With PBE0@PBE, we obtain for Mo3Se8W in No. 187 (+0.5% biaxial strain parallel to (0001)) a calculated band gap of 1.94 eV.
With PET-MAD-S 1.6+D3(BJ) (machine-learned potential), we obtain for antimony(V) fluoride in No. 194 a volume of 16.0 Å³ per atom.
With PBE, we obtain for KO2STa in No. 123 (P = 20 GPa) a calculated band gap of 0.71 eV.
Calculations on Cd2S2SeZn in No. 156 with MACE-MPA-0 (machine-learned potential) yield a shear modulus (Hill average) of 17.15 GPa, a Young's modulus (Hill average) of 46.33 GPa, an elastic constant C11 of 79.83 GPa, an elastic constant C12 of 38.85 GPa, an elastic constant C13 of 33.78 GPa and an elastic constant C33 of 92.46 GPa.
Calculations on MgZnO2 in Cm (+0.5% biaxial strain in the (010) plane) with PBEsol yield a calculated smallest direct gap of 1.724 eV. In the lab, MgZnO2 (alloy, P63mc) shows a band gap of 4.5 eV (film).
With GLLB-SC, we obtain for Ga3InO6 in No. 8 (remark: doubtful) a hole mass (harmonic mean over directions) of 4.138 m_e.
With PBEsol, we obtain for HfSe4Zr in No. 166 (-1% biaxial strain parallel to (0001)) a lattice constant a of 4.905 Å, a lattice constant c of 17.99 Å, a density of 7.783 g/cm³, a mean distance to the nearest neighbour of 2.666 Å, a shortest distance from Hf to its first shell of neighbours of 2.644 Å and a longest distance from Hf to its first shell of neighbours of 2.849 Å.
With HSE06, we obtain for InGaSeS in P3m1 (at 1 GPa) a calculated band gap of 1.48 eV.
With PBEsol, we obtain for B2CoNi3 in No. 42 (+1.5% biaxial strain parallel to (001)) a magnetic moment of 0.16 μB per atom.
With PET-MAD-S 1.6 (machine-learned potential), we obtain for C2MoSi in No. 156 (+1% biaxial strain parallel to (10-10)) an energy relative to the unstrained cell of 2.806 meV/atom and a mean in-plane stress, positive in tension of 4.011 GPa.
Calculations on AlGa2In3P6 in No. 156 with PET-OMat-S+D3(BJ) (machine-learned potential) yield a lowest optical phonon at the zone centre (negative if imaginary) of 36.11 cm⁻¹.
Calculations on N6Nb2Ti3W in No. 65 with revTPSS (remark: doubtful: it includes the strain energy of another functional's geometry) yield a formation energy of -1.16 eV per atom.
With PBEsol, we obtain for CuLiO6Ta2 in No. 146 a density of 8.200 g/cm³, a mean distance to the nearest neighbour of 1.958 Å, a lattice constant a of 5.155 Å, a lattice constant c of 13.95 Å and a mean distance from the Cu site to its 3 nearest neighbours of 1.982 Å.
With PET-MAD-S 1.6 (machine-learned potential), we obtain for FeB-type hafnium monosilicide in No. 62 (-1% biaxial strain parallel to (001)) a volume of 16.7 Å³ per atom. In the lab, unstrained HfSi (Pnma) shows a volume of 16.97 Å³/atom (diffraction).
Calculations on Pt2TlS3 in P-3m1 (+1.5% biaxial strain in the (0001) plane, other dimensions held) with PBE yield a mean distance to the nearest neighbour of 2.498 Å, a shortest distance from S to its first shell of neighbours of 2.366 Å and a longest distance from S to its first shell of neighbours of 2.435 Å.
With r2SCAN+D3(BJ), we obtain for Al6GaN7 in No. 160 (+3% (0001) biaxial strain, out-of-plane dimension fixed) a calculated band gap of 3.47 eV.
Calculations on CoIrRu2Si8 in No. 160 with SevenNet-l3i5 (machine-learned potential) yield a lowest optical phonon at the zone centre (negative if imaginary) of 59.46 cm⁻¹.
With PBE, we obtain for a 2D sheet of tungsten telluride a hole mass (harmonic mean over directions) of 0.407 m_e.
Calculations on MgOsO3 in R-3 with PBEsol (remark: doubtful) yield a volume of 10.2 Å³ per atom.
Calculations on Al2AsSb in No. 160 (-0.75% biaxial strain parallel to (0001)) with LDA yield a strain normal to the (0001) plane of 0.419 %.
Calculations on Al2In5N5Sb2 in No. 160 with r2SCAN yield a calculated band gap of 0.00 eV.
Calculations on a sheet of HfSSe with WC (remark: without LO-TO splitting) yield a highest zone-center phonon of 312 cm⁻¹.
Calculations on PbSnSeTe in R3m with PET-OMAD-S (machine-learned potential) yield a volume of 29.7 Å³ per atom.
With r2SCAN, we obtain for InNaTe2 in No. 140 (P = 2 GPa) a volume of 29.5 Å³ per atom. Experimentally, InNaTe2 (I4/mcm) at ambient pressure has a volume of 31.53 Å³/atom (diffraction).
With r2SCAN+rVV10, we obtain for NbW2MoSe8 in Pmm2 (+2% uniaxial strain along [001]) (remark: doubtful: the average over energy may be far from the value at the Fermi level itself, and can even change the other way) a density of states within about 0.4 eV of the Fermi level of 0.249 states/eV per atom.
Calculations on titania(B) in No. 12 with PBE yield a density of 3.634 g/cm³, a mean distance to the nearest neighbour of 1.861 Å, a lattice constant a of 12.27 Å, a lattice constant b of 3.756 Å, a lattice constant c of 6.625 Å and a β of the conventional cell of 107.0 °. When it is measured, the density is 3.73 g/cm³ (TiO2(B), monoclinic) and a = 12.179, b = 3.741, c = 6.525 Å (powder, diffraction, on the paper's own axes).
Calculations on Be4Se7Te in No. 216 with PBE yield a calculated band gap of 0.00 eV.
Calculations on N2PbSi in No. 156 with MACE-MPA-0+D3(BJ) (machine-learned potential) yield a volume of 15.9 Å³ per atom.
With GFN1-xTB (tight binding), we obtain for MoPtSe4 in No. 164 (remark: doubtful: it relaxed to a cell whose proportions differ from the given one's by over 8%) a volume of 19.3 Å³ per atom.
With SevenNet-l3i5 (machine-learned potential), we obtain for FeNiTa6 in No. 200 a bulk modulus of 213 GPa.
With LDA, we obtain for CdO2Sn in No. 107 a calculated smallest direct gap of 0.848 eV.
With MACE-MPA-0+D3(BJ) (machine-learned potential), we obtain for cubic perovskite lead titanium oxide (Pmmm prior to relaxation) a volume of 12.3 Å³ per atom. Experiment gives PbTiO3 (P4mm) a volume of 12.66 Å³/atom (90 K, diffraction).